Calculated properties

Cl1 F3 Sr2 (space group P$\bar{3}$m1) by r2SCAN meta-GGA (remark: without LO-TO splitting) → highest zone-center phonon frequency 350 cm-1
Au1 Ca2 Li1 P2 (space group Pnma) by r2SCAN meta-GGA (remark: without LO-TO splitting) → highest zone-center phonon frequency 499 cm-1
NaLaZrO4 (space group Pnma) by r2SCAN meta-GGA (remark: without LO-TO splitting) → highest zone-center phonon frequency 640 cm-1
F6 Li2 Zr1 (space group P2$_1$/c) by r2SCAN meta-GGA (remark: without LO-TO splitting) → highest zone-center phonon frequency 611 cm-1
brannerite-type MgV$_2$O$_6$ by r2SCAN meta-GGA (remark: without LO-TO splitting) → highest zone-center phonon frequency 962 cm-1; vs measured: highest zone-centre phonon 925 cm⁻¹ (powder, Raman)
ordered Na$_{0.5}$Li$_{0.5}$CuO$_2$ (space group P$\bar{1}$) by r2SCAN meta-GGA (remark: without LO-TO splitting) → highest zone-center phonon frequency 676 cm-1
B3 K1 Na2 O6 (space group Cc) by r2SCAN meta-GGA (remark: without LO-TO splitting) → highest zone-center phonon frequency 1566 cm-1
F3 H2 N1 Zn2 (space group P2$_1$/m) by r2SCAN+rVV10 (remark: without LO-TO splitting) → highest zone-center phonon frequency 3531 cm-1
Bi1 S1 Sb1 Se2 (space group P3m1) by r2SCAN+rVV10 (remark: without LO-TO splitting) → highest zone-center phonon frequency 249 cm-1
Cd1 P2 Si1 (space group Pna2$_1$) by r2SCAN meta-GGA (remark: without LO-TO splitting) → highest zone-center phonon frequency 491 cm-1
Cl1 Nb1 O4 (space group Cc) by r2SCAN+rVV10 (remark: without LO-TO splitting) → highest zone-center phonon frequency 939 cm-1
LiSCN (space group C2/m) by r2SCAN+rVV10 (remark: without LO-TO splitting) → highest zone-center phonon frequency 2122 cm-1
F4 Li2 Mg1 (space group C2/m) by r2SCAN meta-GGA (remark: without LO-TO splitting) → highest zone-center phonon frequency 605 cm-1
ordered Zr$_{0.75}$Ti$_{0.25}$O$_2$ (space group I$\bar{4}$2m) by r2SCAN meta-GGA (remark: without LO-TO splitting) → highest zone-center phonon frequency 747 cm-1
chalcopyrite MgSnP$_2$ by r2SCAN meta-GGA (remark: without LO-TO splitting) → highest zone-center phonon frequency 365 cm-1
Na2TiO3 (space group C2/m) by r2SCAN meta-GGA (remark: without LO-TO splitting) → highest zone-center phonon frequency 771 cm-1